- In2GaBN4 in P3m1: GFN1-xTB (tight binding) average volume per atom 13.1 Å^3/atom
- VLi$_{2}$Te$_{2}$ in P$\bar{4}$m2, No. 115: GGA-PBE magnetic moment per atom 0.60 Bohr magnetons per atom
- AlGaAu$_{3}$La in P2/m, No. 10: PET-OMat-S (machine-learned potential) average volume per atom 20.3 Å^3/atom
- zirconium tetrachloride in P2/c, No. 13, under an applied pressure of 6 GPa: PBE+D3(BJ) average volume per atom 22.0 Å^3/atom; vs experiment: ZrCl4 (Pa-3) at ambient pressure: volume 27.48 Å³/atom (diffraction)
- ordered Zr$_{0.25}$Ti$_{0.75}$O$_{2}$ in Cm, No. 8, +2.4% (100) biaxial strain: rigid-ion Morse (force field) average volume per atom 13.2 Å^3/atom
- MoCrBi4 in C2, +2% uniaxial strain along [001]: PET-OMat-S (machine-learned potential) strain energy 2.337 meV atom⁻¹, uniaxial stress (+ tensile, − compressive) 1.450 GPa
- TeSiO$_{4}$ in Cmmm, No. 65: r²SCAN+rVV10 harmonic mean of the directional hole effective masses 0.501 m₀
- Bi$_{3}$Li$_{2}$NaS$_{6}$ in C2/m, No. 12, +1.5% (010) biaxial strain: GGA-PBE (remark: without LO-TO splitting) highest optical phonon frequency at Γ 250 cm^-1
- rhombohedral Sb in R-3m, -0.75% uniaxial strain along [1-100]: r²SCAN (remark: doubtful) density of states N(E) averaged over approximately E$_{F}$ ± 0.2 eV 0.061 states/eV per atom
- Al$_{3}$BN$_{4}$ in P3m1, No. 156, under an applied pressure of 2 GPa: HSE06@PBE calculated minimum direct band gap 6.120 eV
- Sn$_{2}$Ba$_{3}$ in P4$_{3}$2$_{1}$2, No. 96, +1% axial strain along [001] at fixed cross-section: r²SCAN strain energy 0.465 meV atom⁻¹, uniaxial stress (+ tensile, − compressive) 0.522 GPa
- hafnium ditelluride in P$\bar{3}$m1, No. 164: PBE+D3(BJ) cell parameter a 3.879 Å, c lattice constant 6.537 Å, mass density 8.454 g/cm^3, average nearest-neighbor distance 2.869 Å, shortest Hf–neighbor distance in the first coordination shell 2.869 Å, largest Hf–ligand distance in the first coordination shell 2.869 Å; vs experiment: a = 3.95, c = 6.69 Å (1T)